Formula  Symmetry  Case  Theory  Remark  Theoretical energy band gap [eV]  observed
In2SnTe4  No. 166  -  LDA (VWN)  -  0.00  -
Ta2LiKO6  No. 146  (0001) biaxial strain, ε = -1.5%  DFT-PBE  -  3.08  -
PtBrCl  Cc  -  HSE06@PBE  -  2.06  -
Pb2SSe  No. 166  -  DFT-HSE06  -  0.67  PbS0.5Se0.5 (alloy, Fm-3m): band gap 0.33 eV (300 K)
Zr2SrBaO6  No. 225  with the lattice vectors of BaSrTi2O6  MS2  -  3.89  -
trigonal Se  P3221  -  DFT-PBE  doubtful: it relaxed to a cell whose proportions differ from the given one's by over 8%  1.00  band gap 1.74 eV
ScCu3Ga2O6  C2/m  on the lattice of ScCu3In2O6  DFT-PBE  -  0.83  -
SnHfZn2N4  No. 7  uniaxial [010] strain of +1.5%  HSEsol  -  2.31  -